Na2AgHgF6 [#14]; DFT-r2SCAN; net spin moment 0.00 μB/atom
EuIrAl4Si2 [#123]; DFT-r2SCAN; net spin moment 0.00 μB/atom; vs expt.: saturation moment per atom 0.875 μB (tetragonal ordered KCu4S3-type, single crystal, 2 K, isothermal magnetization)
plumbic oxide [#166]; r2SCAN+rVV10; net spin moment 0.00 μB/atom
PrB2 [#191]; DFT-PBE (remark: 4f moments left out); net spin moment 0.00 μB/atom
In2TeCl6 [#225]; r2SCAN+rVV10; net spin moment 0.00 μB/atom
Sr2CoSi2O7 [#136]; r2SCAN+U; net spin moment 0.00 μB/atom; vs expt.: Sr2CoSi2O7 (P-421m): saturation moment per atom 0.2917 μB (single crystal, in a saturating field, 2 K, high-field magnetization up to 32 T)
Ba2AsCl [#62]; DFT-r2SCAN; net spin moment 0.00 μB/atom
ScTi2CuB5 [#164]; DFT-r2SCAN; net spin moment 0.00 μB/atom
iron(III) oxyhydroxide [#160]; r2SCAN+U+rVV10; net spin moment 0.00 μB/atom
NpOF2 [#194]; r2SCAN+rVV10; net spin moment 0.00 μB/atom
Sc3Nb2Ni15 [#166]; DFT-PBE; net spin moment 0.00 μB/atom
Sc4P [Pbcm]; DFT-r2SCAN; net spin moment 0.18 μB/atom
Ca3ZnCoO6 [#167]; r2SCAN+U; net spin moment 0.00 μB/atom
MnInBr3 [Pnma]; r2SCAN+U+rVV10; net spin moment 0.00 μB/atom
Sc2FeSi2 [#127]; DFT-r2SCAN; net spin moment 0.00 μB/atom
1T-MnO2 [P-3m1]; r2SCAN+U+rVV10; net spin moment 1.00 μB/atom
K2TiP2 [#72]; DFT-PBE; net spin moment 0.00 μB/atom
SrCaBr4 [#10]; optB86b-vdW; net spin moment 0.00 μB/atom
ZrMnAl2 [#123]; DFT-r2SCAN; net spin moment 0.00 μB/atom
yttrium monobromide [#11]; r2SCAN+rVV10; net spin moment 0.14 μB/atom
Nb2BC [#164]; DFT-r2SCAN; net spin moment 0.00 μB/atom
LiCoFeO4 [#8]; DFT-r2SCAN (remark: the magnetic order is undecided); net spin moment 0.00 μB/atom
NaEu2InSe4 [#65]; r2SCAN+rVV10 (remark: the magnetic order is undecided); net spin moment 1.72 μB/atom
AgPS3 [C2/m]; r2SCAN+rVV10; net spin moment 0.00 μB/atom